* AlRu2Sc2 (Immm): PET-OMat-S (machine-learned potential) volume 17.8 Å³ per atom
* In2B3As3Sb2 (Imm2), at 16 GPa: GGA-PBEsol volume 17.6 Å³ per atom
* Br3RbSn (R-3c): GGA-PBEsol volume 36.7 Å³ per atom
* InAl3N4 (Amm2): GGA-PBEsol volume 11.6 Å³ per atom
* BaSr3Ni4Si4 (I4mm): r2SCAN meta-GGA volume 24.5 Å³ per atom
* Si7C (I-42m), at 10 GPa: PET-OMat-S (machine-learned potential) volume 16.0 Å³ per atom
* KRb2CuO2 (I4/mmm): SevenNet-l3i5 (machine-learned potential) volume 24.3 Å³ per atom
* Cd2O3Zn (Cc), P = 10 GPa: HSE06 hybrid DFT volume 11.3 Å³ per atom
* CaNiPdSi2 (I-4m2): MS-B86bl volume 16.5 Å³ per atom
* As3Cu2Mg2PY2 (Cm): PET-MAD-S 1.6 (machine-learned potential) volume 20.2 Å³ per atom
* Al2B2O7Sr (R32): PET-MAD-S 1.6 (machine-learned potential) volume 13.9 Å³ per atom; vs experimental value: volume = 13.84 Å³/atom (diffraction)
* AlBCu2Se4 (I-4): PET-MAD-S 1.6 (machine-learned potential) volume 19.2 Å³ per atom
* C4Ge2Si5Sn (P3m1): SevenNet-0 (machine-learned potential) volume 14.4 Å³ per atom
* SrCuAgTe2 (I-4m2): PET-OMat-S (machine-learned potential) volume 26.5 Å³ per atom
* Ge2La2NSc2 (I4/mmm): r2SCAN meta-GGA volume 22.1 Å³ per atom
* CsCaScF6 (P-6): revTPSS volume 14.0 Å³ per atom
* CuMgRhZr (F-43m): DFT-LDA volume 15.6 Å³ per atom
* MgGa3 (Pm-3m): vdW-DF-cx volume 18.7 Å³ per atom
* Bi2S3 (P-421c): GGA-PBEsol volume 27.5 Å³ per atom; vs experimental value: Bi2S3 (Pnma): volume = 25.11 Å³/atom (diffraction)
* Ge5Se5SnTe (P3m1): DFT-LDA volume 23.0 Å³ per atom
* Cu2ZnZr (Fm-3m): r2SCAN meta-GGA volume 14.6 Å³ per atom; vs experimental value: volume = 14.75 Å³/atom (diffraction)
* Hf2TiSe6 (P-3m1): vdW-DF-cx volume 23.2 Å³ per atom
* ordered Sc0.25Al0.75N (Amm2), ε_[010] = -2.4%, uniaxial: GGA-PBEsol volume 11.3 Å³ per atom
* Ag2Br6Te (R-3): r2SCAN+D3(BJ) volume 29.2 Å³ per atom